With SevenNet-0 (machine-learned potential), we obtain for Co2Br3I (P-6m2, hexagonal) an elastic constant C44 of 20.34 GPa and a Poisson's ratio (Hill average) of 0.371.
Calculations on NiPS3 (C2/m, monoclinic) (-0.5% uniaxial strain along [100]) with PBE+D3(BJ) yield a largest spin moment on one atom of 1.076 μB, an energy relative to the unstrained cell of 0.226 meV/atom and a uniaxial stress, positive in tension of -0.700 GPa. As measured, unstrained NiPS3 (monoclinic layered honeycomb, C2/m) has an ordered moment of 1.05 μB (for Ni, quoted from earlier experiment).
Calculations on Ti2NbTa2C5 (R3m, rhombohedral) with LDA yield a density of states within about 0.2 eV of the Fermi level of 0.314 states/eV per atom.
Calculations on Cd3MnTe4 (Pmm2, orthorhombic) (+4.5% biaxial strain in the (001) plane) with PBEsol yield an electron effective mass of 0.11 electron masses.
With PBE, we obtain for GeSi2N4 (Imma, orthorhombic) a longest distance from N to its first shell of neighbours of 1.993 Å.
With PBEsol, we obtain for Sr2RuNbO6 (P4/mmm, tetragonal) (-1% uniaxial strain along [001]) a magnetic moment of 0.1 μB per atom.
Calculations on GeHf3O8 (C2, monoclinic) with WC (remark: doubtful) yield a hole mass (harmonic mean over directions) of 1.880 m_e.
With rev-vdW-DF2, we obtain for BeCu2SiC2 (P-6m2, hexagonal) a formation energy of 0.6 eV per atom.